Simulation summary

When ordered Mg$_{0.2}$Hg$_{0.8}$S$_{0.2}$Te$_{0.8}$ (I-4m2, No. 119) (-1.5% (001) biaxial strain) is calculated with GGA-PBEsol, the computed bandgap energy is 0.0 eV.
We ran LDA on V$_{3}$W$_{2}$C$_{5}$ (P-6m2, No. 187) and found that its enthalpy of formation is -0.2 eV per atom.
When InScAg$_{2}$Br$_{6}$ (R3, No. 146) is calculated with GGA-PBEsol, the lowest zone-center optical phonon frequency (negative if imaginary) is 32.52 1/cm, the relative permittivity ε$_{r}$ (electronic contribution, averaged over directions) is 5.631 and the orientationally averaged refractive index in the long-wavelength limit is 2.373.
We ran r²SCAN on ordered Zn$_{0.25}$Mg$_{0.75}$S$_{0.75}$Se$_{0.25}$ (R3m, No. 160) (+0.5% (11-20) biaxial strain) and found that its static dielectric constant ε$_{0}$ is 7.
When LiNbIrTl (F-43m) is calculated with PBEsol+DMFT, the largest lasting magnetic moment of any d shell in the paramagnetic regime is 0.049 Bohr magnetons and the largest unscreened (instantaneous) d-shell local moment is 1.731 Bohr magnetons.
Measurements on Ga2S3 (Cc) find a highest zone-centre phonon of 407 cm⁻¹ (powder, Raman scattering). When Ga2S3 (C2/m) is calculated with rVV10 (remark: without LO-TO splitting), the maximum zone-center phonon frequency (no LO-TO splitting) is 384 1/cm.
When BaSrMnTeO6 (F-43m) is calculated with GGA-PBEsol (remark: not the ground state), the computed bandgap energy is 0.0 eV.
We ran GGA-PBEsol on CuAg$_{5}$ (Pmmm, No. 47) and found that its bulk modulus B is 125 GPa.